Simulation summary

Crystal	Space group	Case	Functional	Remark	Result	measured
Sr2Ca2SiGe	Imma	+3% biaxial strain parallel to (001), zero out-of-plane strain	GLLB-SC	-	conduction-band effective mass 0.36 mₑ	-
Ba2AgLiTe2F2	P-4m2	-	DD-RSH-CAM	-	calculated smallest direct gap 3.409 eV; median optical transition energy 6.310 eV	-
La6PAs5	C2/m	[001], [010] shear strain component = +4.5%	HSE06	-	density of electronic states g(E) within roughly 0.4 eV on either side of the Fermi level 0.059 states/eV per atom	-
Ga5AsSe4	Immm	-	HSE06	-	density of electronic states g(E) within roughly 0.2 eV on either side of the Fermi level 0.268 states/eV per atom	-
Ti2As	Pnma	-	LDA	doubtful: it includes the strain energy of another functional's geometry	E_f -0.9 eV/atom	-
In3Ga3P2Sb3As	P1	-	HSE06	-	calculated smallest direct gap 0.463 eV	-
Lu3Zn4Si2	P-62m	-	HSE06	-	c33 165.5 GPa; c44 89.92 GPa; Poisson's ratio (Hill) 0.191; v_L (polycrystal) 4.592 km s⁻¹; speed of sound (shear waves, polycrystal) 2.839 km s⁻¹; Debye temperature from elastic constants 354.5 K	-
Mg3OSe2	Immm	-	HSE06	-	calculated smallest direct gap 2.214 eV; median optical transition energy 7.484 eV	-
MgTi3Ni4	R-3m	-	SevenNet-0 (machine-learned potential)	-	c44 25.40 GPa; Poisson's ratio (Hill) 0.413; v_L (polycrystal) 5.320 km s⁻¹; speed of sound (shear waves, polycrystal) 2.047 km s⁻¹; Debye temperature from elastic constants 289.2 K	-
Mg3Sn4GeO8	Pm	pressure: 1.5 GPa	rev-vdW-DF2	-	calculated E_g 0.5 eV	-
La2Ru2CPb2	C2/m	-	r²SCAN+rVV10	-	calculated E_g 0.0 eV	-
B2 FeAl	-	-1% [110] uniaxial strain	SevenNet-l3i5 (machine-learned potential)	-	average volume per atom 12 Å³/atom	unstrained FeAl (Pm-3m): volume 12.32 Å³/atom (diffraction)
Bi2Se3	P31c	-	r²SCAN	-	unit-cell parameter a 9.762 angstrom; cell length c 7.468 angstrom; mass per unit volume 7.058 g/cm³; ⟨d_NN⟩ 2.702 angstrom; distance from selenium to the closest atom in its first coordination shell 2.674 angstrom; maximum first-shell bond length around selenium 3.076 angstrom	Bi2Se3 (tetradymite, R-3m): density 7.51 g/cm³
CaSnS2	P4/nmm	Pmn2₁ symmetry before optimization	PBEsol	-	calculated smallest direct gap 0.436 eV	-
C5H5F3Zr	P21/m	pressure: 1.5 GPa	HSE06+D3	-	unit-cell parameter a 5.568 angstrom; lattice parameter b 9.648 angstrom; cell length c 6.111 angstrom; mass per unit volume 2.381 g/cm³; ⟨d_NN⟩ 1.320 angstrom; average distance from the F site to its first coordination shell 2.233 angstrom	-
Ti2CrIr2CuGa2	Fmm2	-	BEEF-vdW	-	magnetization M 0.1 Bohr magnetons per atom	-